r²SCAN+rVV10 run on NaTeBr4 [Cccm] finished: volume = 31 Å³ per atom
r2SCAN meta-GGA run on Sc5Mg5Ag2 [C2/m] finished: volume = 22 Å³ per atom
r2SCAN meta-GGA run on Rh2Ga9 [P21/c] finished: volume = 16 Å³ per atom [observed: Rh2Ga9 (Pc): volume 16.40 Å³/atom (diffraction)]
r2SCAN meta-GGA run on CuAuZn6 [P-1] finished: volume = 14 Å³ per atom
r²SCAN+rVV10 run on Ba4As2O [P21/m] finished: volume = 34 Å³ per atom
r2SCAN meta-GGA run on Tb3Ni6Ga2 [Im-3m] finished: volume = 16 Å³ per atom
r²SCAN+rVV10 run on NaSr3Sb2H [Immm] finished: volume = 29 Å³ per atom
r2SCAN meta-GGA run on Y5Al2Sn [I4/mcm] finished: volume = 27 Å³ per atom
r2SCAN meta-GGA run on Mg3ZnIn12 [P4/mmm] finished: volume = 24 Å³ per atom
r2SCAN meta-GGA run on Sc3C2Br [P63/mmc] finished: volume = 16 Å³ per atom
r2SCAN meta-GGA run on ScTiIrGa [P4mm] finished: volume = 17 Å³ per atom
r²SCAN+U run on SrCo2SbF8 [P-1] finished: volume = 14 Å³ per atom
r2SCAN meta-GGA run on K3AmSb2O6 [P-3m1] finished: volume = 20 Å³ per atom
r2SCAN meta-GGA run on TaMo2 [P-3m1] finished: volume = 16 Å³ per atom
r2SCAN meta-GGA run on Hf2RuCu [P4/mmm] finished: volume = 17 Å³ per atom
r2SCAN meta-GGA run on PbTcF6 [C2/m] finished: volume = 18 Å³ per atom